Calculated properties

Task: estimate the hybrid DFT (HSE06) result for monoclinic LiVO3 [#15].
Answer: calculated electronic band gap 4.64 eV
In the lab, it shows a band gap of 3.1 eV (powder, 295 K, diffuse reflectance).

Task: estimate the r²SCAN+D4 result for orthorhombic SeCl2 [#19].
Answer: calculated volume deformation potential a_V of the bandgap 0.52 eV, pressure derivative of the band gap -59.4 meV per GPa and calculated derivative of the smallest direct bandgap with respect to ln V 0.47 eV

Task: estimate the DFT (r2SCAN) result for cubic KBa3Ta4O12 [#229].
Answer: lowest of the three principal plasma energies 4.34 eV, median-to-maximum ratio of the plasma frequencies along the three principal axes 1, solar absorptivity of a planar surface 40 %, visible light transmittance of a film 10 nm thick 96 %, −Re(ε)/Im(ε) at a wavelength of 633 nm 2.70 and R(633 nm) 70 %

Task: estimate the r²SCAN+rVV10 result for the (10-14) surface of Bi2Hg3O6 [R-3c] (remark: perhaps lowered by a distortion).
Answer: surface energy 0.36 J m-2